DFT results

## C₄HN₅ (space group P2₁/c), pressurized to 2 GPa
HSE06+D3(BJ) results
calculated energy band gap: 4.94 eV

## VPt₃Zn₂ (space group P4/mmm)
LAK results
calculated energy band gap: 0.00 eV

## Cu2GeS3 (space group Imm2), at 5 GPa
r2SCAN results
remark: doubtful: the gap is so narrow that the bands may be crossed or inverted
calculated energy band gap: 0.05 eV
observed: Cu2GeS3 (Cc) at ambient pressure: band gap = 1.59 eV (exciton photoluminescence)

## indium pyrosilicate (space group C2/m)
LDA results
calculated energy band gap: 2.81 eV